Task: estimate the PBE+D4 result for the (11-20) In2GaAs2Sb surface in P3m1, trigonal (4.3-Å-thick slab).
Answer: electron affinity 3.66 eV

Q: What does DFT (PBEsol) give for the (101) tetragonal PtS surface (12.1-Å-thick slab)?
A: The electron affinity is 4.94 eV.

Task: estimate the DFT (PBEsol) result for the (110) Heusler ScCu2In surface (8.9-Å-thick slab).
Answer: surface energy 1.52 J/m2

Task: estimate the DFT-LDA result for the (11-20) wurtzite CuCl surface (3.7-Å-thick slab).
Answer: surface energy 0.25 J/m2

Q: What does PBE+rVV10L give for GaAl5 in C2/m, monoclinic?
A: The calculated band gap is 0.00 eV.

Q: What does DFT (PBE) give for a Pb atom occupying a Ti lattice site (Pb(Ti)) (site 1 of 3) in Ti5SnN6 in C2/m, monoclinic (1 of 10 replaced)?
A: The substitution energy is 6.55 eV.

Task: estimate the DFT (PBEsol) result for the (001) surface of MoCrSi2 in P21 (9.4 Å film) (remark: doubtful).
Answer: density of states within about 0.2 eV of the Fermi level 0.771 states/eV per atom

Q: What does GLLB-SC give for wurtzite AlP in P63mc?
A: The calculated band gap is 3.29 eV.
Experimentally, AlP (F-43m) has a band gap of 2.45 eV (300 K, indirect absorption edge).

Task: estimate the PET-OMAD-S (machine-learned potential) result for the (010) surface of ZrTiSi2 in Pmn21 (20.1 Å film).
Answer: surface energy 2.45 J/m2

Q: What does DFT (PBEsol) give for Ba4Te3Se in Pm-3m, cubic?
A: The formation energy is -1.81 eV/atom.

Q: What does DFT (PBEsol) give for a neutral N vacancy defect (Vac(N)) (site 3 of 4) in WMo7N8 in Pmm2, orthorhombic (32-atom cell, chemical potentials of the pure elements)?
A: The formation energy is 1.69 eV.

Task: estimate the GW (G0W0@PBE) result for ScInN2 in P4/mmm, tetragonal.
Answer: calculated band gap 0.97 eV

Q: What does DFT (r2SCAN) give for Ge4SnSiN8 in Pm, monoclinic?
A: The electron effective mass is 0.27 m_e.

Q: What does GFN1-xTB (tight binding) give for Sn on a lattice site (Sn(Ge)) (site 1 of 2) in R8 Ge (with 3.12% tin)?
A: The density of states within about 0.4 eV of the Fermi level is 0.177 states/eV per atom.

Q: What does DFT (PBE) give for the (001) TaB surface in Fm-3m, cubic (11.5-Å-thick slab)?
A: The work function is 4.93 eV.
Experiment gives TaB (Cmcm) a work function of 2.9 eV.

Task: estimate the PBE+D3(BJ) result for a sheet of InGaSSe in P3m1 (4 layers).
Answer: mean distance to the nearest neighbour 2.513 Å, height between the outermost atoms 29.18 Å and mean spacing of the layers 8.045 Å

Task: estimate the rVV10 result for a 2D sheet of orthorhombic GeS in Pnma, orthorhombic (layer number N = 1).
Answer: ionization potential 5.12 eV
Experiment gives GeS (orthorhombic layered, Pnma) an ionisation energy of 5.74 eV (XPS).

Task: estimate the PBE0@PBE result for Bi2O2Se in I4/mmm, tetragonal.
Answer: calculated smallest direct gap 2.910 eV

Q: What does PW91 give for a Pb atom occupying an In lattice site (Pb(In)) (site 1 of 5) in In5AlN6 in P3m1, trigonal (1 of 15 replaced) (remark: doubtful: it includes the strain energy of another functional's geometry)?
A: The substitution energy is 1.73 eV.

Task: estimate the PBEsol+D3 result for In2Te2S in Cm, monoclinic.
Answer: calculated band gap 0.00 eV

Task: estimate the DFT (PBEsol) result for Pb substituting for Fe in Fe2O3 in R-3c (1 in 16).
Answer: lattice constant a 4.850 Å, lattice constant c 13.30 Å, mean distance from the doped site to its 6 nearest neighbours 2.191 Å and change in volume per atom 7.495 %

Q: What does DFT (PBE) give for the (100) MgSiO3 surface in C2/m, monoclinic (10.4-Å-thick slab)?
A: The mean distance to the nearest neighbour is 1.785 Å, the distance between the film's outermost nuclei is 9.286 Å and the shortest distance between two atoms is 1.629 Å.

Task: estimate the LAK result for a 2D sheet of Ge2Sc2S5 in P-3m1, trigonal (2 layers thick).
Answer: calculated band gap 1.37 eV

Task: estimate the PET-MAD-S 1.6 (machine-learned potential) result for TaWO3 in Cm, monoclinic.
Answer: elastic Debye temperature 449.9 K